We ran DFT (r2SCAN) on Ga1 Mg3 Sn4 Sr2 [P-4m2, No. 115] and found that its L* (CIELAB colour) is 77, its CIELAB a* is 3, its CIELAB b* is -9 and its chroma (C*ab) is 9.
When Br2 F1 Hg1 Tl1 [P21/m, No. 11] is calculated with r2SCAN+rVV10, the theoretical SOC-corrected minimum direct gap is 2.54 eV.
We ran r2SCAN+rVV10 on C1 Gd3 I3 [P21/m, No. 11] and found that its single-crystal elastic constant C46 is 1.0 GPa.
When As2 Fr2 Sn1 [Ibam, No. 72] is calculated with r2SCAN+rVV10, the average net Bader charge per Fr atom is 0.74 e, the average net Bader charge per Sn atom is 0.70 e and the average net Bader charge per As atom is -1.09 e.
When Hf1 Te4 Tl4 [R-3, No. 148] is calculated with r2SCAN+rVV10, the cell volume per atom is 32.6 Å3/atom.
When Cl2 Na5 S4 Sb1 [Amm2, No. 38] is calculated with r2SCAN+rVV10, the electron effective mass m* is 1.30 m_e.
When ordered Hf0.25Zr0.75Sb [R3, No. 146] is calculated with DFT (r2SCAN), the L* (CIELAB colour) is 74, the CIELAB a* is -1, the CIELAB b* is 2 and the chroma (C*ab) is 2.
When I6 Mn1 Rb2 Sn1 [R-3, No. 148] is calculated with r2SCAN+U+rVV10, the dNN(Mn–I) is 2.91 Å, the dNN(Sn–I) is 3.13 Å and the dNN(Rb–I) is 3.63 Å.
We ran DFT (r2SCAN) on Ba4ZnTiTa2O12 [I41/amd] and found that its electron effective mass in the ab plane is 1.6 m_e and its electron m* (∥ c) is 3.4 m_e.
When Hf1 Mn1 Nb1 [I4mm, No. 107] is calculated with DFT (r2SCAN), the Nb quadrupolar coupling constant CQ (absolute value) is 36.2 MHz, the highest Nb NQR frequency is 6.03 MHz, the electric field gradient (EFG) Vzz at manganese nuclei is -0.49 ×10²¹ V/m², the EFG asymmetry parameter η at the Mn site is 0.00, the Mn quadrupolar coupling constant CQ (absolute value) is 3.92 MHz and the highest Mn NQR frequency is 1.18 MHz.
When Al2 Cu1 Ni2 Pt1 Ti2 [P-4m2, No. 115] is calculated with DFT (r2SCAN), the dNN(Cu–Al) is 2.57 Å, the dNN(Ni–Al) is 2.57 Å, the dNN(Ti–Ni) is 2.57 Å and the dNN(Ti–Pt) is 2.62 Å.
We ran DFT (r2SCAN) on Be1 Na2 O4 Si1 [P21/c, No. 14] and found that its cell volume per atom is 10.7 Å3/atom. In the lab, Be1 Na2 O4 Si1 (Pca21) shows a volume of 10.51 Å³/atom (diffraction).